{"formula": "Ag2Cr2O7", "sg": "C2/m", "xc": "HSE06", "calculated largest Eg near the Fermi energy [eV]": 1.987, "calculated energy gap between occupied and unoccupied states [eV]": 1.987}
{"formula": "orthorhombic BiGa2SbO8", "sg": "Cmmm", "case": "neutral bismuth vacancy, 48-atom cell", "xc": "HSE06", "remark": "doubtful: the result may have an error that comes from the set-up or the analysis", "calculated largest Eg near the Fermi energy [eV]": 0.685}
{"formula": "NiAs-type MgTe", "xc": "HSE06", "calculated largest Eg near the Fermi energy [eV]": 1.462, "calculated energy gap between occupied and unoccupied states [eV]": 1.462, "experiment": "MgTe (F-43m): band gap 3.67 eV (2 K)"}
{"formula": "orthorhombic Sn2CaSrO6", "sg": "Pmn2_1", "xc": "HSEsol", "calculated largest Eg near the Fermi energy [eV]": 3.747, "calculated energy gap between occupied and unoccupied states [eV]": 3.747}
{"formula": "benitoite-type BaSi4O9", "case": "hydrogen dopant on an oxygen site (3-fold site), 1 in 18", "xc": "HSE06", "calculated largest Eg near the Fermi energy [eV]": 5.204, "calculated energy gap between occupied and unoccupied states [eV]": 0.617, "total spin magnetic moment of the cell [Bohr magnetons]": 1, "largest on-site spin moment [Bohr magnetons]": 0.068}
{"formula": "In6P5As", "sg": "C2", "case": "neutral In vacancy (site 2 of 3), 36-atom cell", "xc": "HSE06", "calculated largest Eg near the Fermi energy [eV]": 1.039, "calculated energy gap between occupied and unoccupied states [eV]": 0.000}
{"formula": "ZnIn3AsTe4", "sg": "P1", "case": "Sb substituting for Zn, 1 in 4", "xc": "r2SCAN", "calculated largest Eg near the Fermi energy [eV]": 0.721, "calculated energy gap between occupied and unoccupied states [eV]": 0.000}
{"formula": "monoclinic VCsP2S7", "sg": "C2", "case": "neutral sulfur vacancy (site 4 of 4), 33-atom cell", "xc": "HSE06", "calculated largest Eg near the Fermi energy [eV]": 2.223, "calculated energy gap between occupied and unoccupied states [eV]": 2.223, "total spin magnetic moment of the cell [Bohr magnetons]": 6, "largest on-site spin moment [Bohr magnetons]": 1.837}
{"formula": "tetragonal ordered Cd0.25Zn0.75Te", "sg": "P-4m2", "case": "neutral zinc vacancy (site 1 of 2), 32-atom cell", "xc": "HSE06", "remark": "doubtful: the run may have ended in a false, metastable or unconverged electronic or spin state", "calculated largest Eg near the Fermi energy [eV]": 1.870, "calculated energy gap between occupied and unoccupied states [eV]": 0.000}
{"formula": "SrCuTaS4", "sg": "P21/m", "xc": "DD-RSH-CAM", "calculated largest Eg near the Fermi energy [eV]": 3.764, "calculated energy gap between occupied and unoccupied states [eV]": 3.764}
{"formula": "cubic In2HgS4", "sg": "Fd-3m", "case": "neutral sulfur-on-mercury antisite defect, 28-atom cell", "xc": "r²SCAN+D4+SOC", "remark": "doubtful", "calculated largest Eg near the Fermi energy [eV]": 0.525, "experiment": "undoped In2HgS4 (Fd-3m): band gap 1.67 eV (10 K, optical transmission)"}
{"formula": "triclinic Sn3Zr2S7Se3", "sg": "P1", "case": "antimony dopant on a zirconium site (next to 6 S), 1 in 4", "xc": "r²SCAN+D3(BJ)", "calculated largest Eg near the Fermi energy [eV]": 0.290, "calculated energy gap between occupied and unoccupied states [eV]": 0.000}